With GGA-PBEsol, we obtain for IrPd5Mo2 (Amm2, orthorhombic) a longitudinal speed of sound in a polycrystal of 5.429 km/s, a transverse speed of sound in a polycrystal of 2.721 km/s and an elastic Debye temperature of 372.6 K.
Calculations on TiMgK2Te4 (I-42m, tetragonal) with r²SCAN yield a lowest optical phonon at the zone centre (negative if imaginary) of 51.87 cm⁻¹.
With MACE-MPA-0 (machine-learned potential), we obtain for Cu2O (Fm-3m, cubic) a volume of 11.6 Å³/atom. Experimentally, Cu2O (Pn-3m) has a volume of 12.96 Å³/atom (diffraction).
Calculations on CuRh3 (P4/mmm, tetragonal) with GGA-PBEsol yield a formation energy of 0.05 eV/atom.